Computed values

We ran hybrid DFT (HSE06) on Al4PbBaTe8 [P422, tetragonal] and found that its calculated smallest direct gap is 2.373 eV.

When a two-dimensional crystal of SnSSe is calculated with hybrid DFT (HSE06), the calculated smallest direct gap is 1.673 eV.

We ran mBJ on Mg3ZnO4 [Pmm2] and found that its calculated smallest direct gap is 4.817 eV.

When rhombohedral barium titanate [R3m, rhombohedral] is calculated with GW (G0W0 from PBE), the calculated smallest direct gap is 4.653 eV. Measurements on BaTiO3 (P4mm) find a smallest direct gap of 3.05 eV (298 K, optical absorption).

We ran PBE0@PBE on ordered Cd1.5Zn0.5SnO4 [Pm, monoclinic] and found that its calculated smallest direct gap is 2.844 eV.

We ran GW (G0W0 from PBE) on MgLiAs [F-43m, cubic] and found that its calculated smallest direct gap is 2.534 eV.

We ran DFT (r2SCAN) on AlBNAs [R3m, rhombohedral] (ε_biax = -0.75% in the (10-10) plane) and found that its calculated smallest direct gap is 1.029 eV.

When zinc-blende tin carbide is calculated with HSE06@PBE, the calculated smallest direct gap is 1.457 eV.

When cubic perovskite potassium tantalate (ε_[110] = +3%, uniaxial) is calculated with WC, the calculated smallest direct gap is 2.550 eV. As measured, unstrained KTaO3 (Pm-3m) has a smallest direct gap of 4.35 eV (single crystal, spectroscopic ellipsometry).

When AlB5N3P3 [Amm2] is calculated with HSE06@PBE, the calculated smallest direct gap is 1.142 eV.

We ran PBE0 on cadmium chloride [P42/nmc, tetragonal] and found that its calculated smallest direct gap is 4.843 eV. In the lab, CdCl2 (R-3m) shows a band gap of 6.4 eV (single crystal, near-normal-incidence reflectance).

We ran HSE06@PBE on Zr2SSe3 [C2] and found that its calculated smallest direct gap is 2.699 eV.

We ran DFT-PBEsol on AgLiNa6S4 [C2/m, monoclinic] ((010) plane strained biaxially by +2%, remaining dimensions unchanged) and found that its calculated smallest direct gap is 2.411 eV.

We ran HSEsol on GaAl3B2As6 [Cm] and found that its calculated smallest direct gap is 0.986 eV.

We ran HSE06@PBE on CSi2N4 [P21/m, monoclinic] and found that its calculated smallest direct gap is 3.960 eV.

We ran HSE06@PBE on AlLaCaO4 [I4mm, tetragonal] and found that its calculated smallest direct gap is 5.352 eV.

We ran DFT (LDA) on hexagonal cadmium selenide and found that its calculated smallest direct gap is 0.474 eV. Experiment gives CdSe (P63mc) a band gap of 1.7 eV (hexagonal).

When AlNaAsI [Fmmm, orthorhombic] (ε_biax = +1% in the (010) plane) is calculated with HSE06@PBE, the calculated smallest direct gap is 2.027 eV.

When ordered Sc0.5In0.5N [P4/mmm, tetragonal] is calculated with GW (G0W0 from PBE), the calculated smallest direct gap is 1.337 eV.

When RbAuC2N2 [R-3] (-1.6% biaxial strain in the (0001) plane) is calculated with HSE06@PBE, the calculated smallest direct gap is 4.132 eV.

When ZnPb3S4 [R-3m, rhombohedral] is calculated with PBE+D3(BJ), the calculated smallest direct gap is 0.422 eV.

When NaCl-type tin monosulfide is calculated with PBE+SOC, the calculated smallest direct gap is 0.168 eV. In the lab, SnS (alpha-SnS, orthorhombic Pnma) shows a smallest direct gap of 1.3 eV (single crystal, 300 K, spectroscopic ellipsometry).

We ran PW91 on LaSc2BO6 [R32] and found that its calculated smallest direct gap is 3.627 eV.

We ran hybrid DFT (HSE06) on Ga4TeSe2S [P3m1] (-1.5% biaxial strain in the (0001) plane) and found that its calculated smallest direct gap is 1.351 eV.

We ran HSE06@PBE on Al6Sb5As [Pm, monoclinic] (ε_[100] = +3%, uniaxial) and found that its calculated smallest direct gap is 1.221 eV.

When rutile tin dioxide is calculated with DFT-PBE, the calculated smallest direct gap is 0.791 eV. In the lab, it shows a band gap of 3.5 eV (rutile).

When high quartz (silica) (pressurized to 4 GPa) is calculated with DFT-PBE, the calculated smallest direct gap is 5.934 eV. As measured, SiO2 (P42/mnm) at ambient pressure has an optical gap of 8.75 eV (single crystal, 290 K, optical absorption threshold).

When BiAlO3 [C2/m] is calculated with DFT-PBE, the calculated smallest direct gap is 1.544 eV.

We ran HSE06@PBE on akimotoite (magnesium metasilicate) [R-3, rhombohedral] (ε_biax = -1.5% in the (0001) plane) and found that its calculated smallest direct gap is 8.560 eV. As measured, unstrained MgSiO3 (enstatite, Pbca) has a band gap of 8.8 eV (300 K, normal-incidence specular reflectance).

We ran DFT (r2SCAN) on a two-dimensional crystal of GeBi2Te4 (+1% equibiaxial in-plane strain) and found that its calculated smallest direct gap is 0.666 eV.

We ran LAK on diamond-cubic germanium and found that its calculated smallest direct gap is 0.312 eV.

We ran DFT (LDA) on RbAgAu6S4 [Cm] (-1% uniaxial strain along [010]) and found that its calculated smallest direct gap is 0.926 eV.